Br7ClNb2 (Cm) by PBEsol+DMFT -> largest screened d-shell local moment in the paramagnetic phase 0.000 Bohr magnetons, instantaneous d-shell moment (maximum over sites) 1.572 Bohr magnetons
NiRuZr4 (P4/mmm) by GGA-PBEsol -> heat of formation -0.33 eV/atom
Sr3Cu2O5 (Immm) by MACE-MPA-0 (machine-learned potential) (remark: without LO-TO splitting) -> highest Γ-point phonon frequency 476 1/cm
Al4Cu3Ni (Cmmm) by MACE-MPA-0 (machine-learned potential) (remark: doubtful: it relaxed to a cell whose proportions differ from the given one's by over 8%) -> bulk modulus B 128 GPa
Co3GaZn2 (P-3m1) by GGA-PBEsol -> volume 11.3 A^3/atom
Cd5MgS6 (C222) by GGA-PBEsol -> polycrystalline transverse sound velocity 1.991 km/s, Debye temperature (elastic) 230.3 K
NbW7 (P4/mmm), uniaxial strain ε = +1.2% along [110] by r2SCAN-L -> density of states N(E) averaged over approximately EF ± 0.2 eV 0.362 states/eV per atom
Mg3RuPd2Si3 (P-62m) by HSE12s -> computed band gap 0.00 eV
stannite Cu2CdSnS4 (I-42m), +1% uniaxial strain along [110] by AM05 -> strain-induced change in total energy 0.499 meV/atom, uniaxial stress σ (positive in tension) 0.747 GPa
GaIr (Pnma) by GGA-PBEsol -> density of states N(E) averaged over approximately EF ± 0.4 eV 0.488 states/eV per atom
CClP (I4mm), under 1.5 GPa pressure by rVV10 -> CBM effective mass 0.83 m_e
O7P2Si (P63/m), ε_biax = -2% in the (0001) plane by revTPSS -> volume 11.4 A^3/atom; vs experiment: unstrained O7P2Si (P21/c): volume 11.01 Å³/atom (diffraction)
AlCu6Sn (P-6m2), fixed Cu6InSn cell by GGA-PBEsol -> density of states N(E) averaged over approximately EF ± 0.2 eV 0.324 states/eV per atom
CrIr6Ru2 (C2/m) by r²SCAN -> volume 13.8 A^3/atom
AlAsInP (P3m1) by GGA-PBEsol -> bulk modulus B 69 GPa
hexagonal Al4C4Si, ε_biax = -1% in the (0001) plane by r²SCAN -> directional harmonic mean hole mass ⟨1/mh*⟩⁻¹ 1.048 m_e, strain-induced change in total energy 3.570 meV/atom, average in-plane stress (tensile positive) -5.150 GPa
LuCuSn2 (P4/nmm) by GGA-PBEsol -> lowest zone-centre optic mode frequency (negative when imaginary) 52.27 1/cm
Au4Fr3Rb (Pmmm) by GGA-PBEsol -> heat of formation -0.11 eV/atom
GaVSe4 (P1) by HSE -> largest single-site spin moment (m_max) 1.800 Bohr magnetons
As3In4PRb4 (P1) by HSE -> computed band gap 0.87 eV
orthorhombic N2SiZn (Pna21), applied [001]–[100] shear of +1.5% by HSE -> ⟨dNN⟩ 1.812 angstrom, shortest Si–X distance (X in the first shell) 1.731 angstrom, first-shell Si bond distance (max.) 1.750 angstrom
Ir5Ni (Amm2) by MACE-MPA-0 (machine-learned potential) -> lowest zone-centre optic mode frequency (negative when imaginary) 77.03 1/cm
O5Sn2Zn (C2/c) by GW (G0W0@r2SCAN) -> computed band gap 3.06 eV
AgCuNb4W2 (R-3m) by SevenNet-0 (machine-learned potential) (remark: without LO-TO splitting) -> highest Γ-point phonon frequency 200 1/cm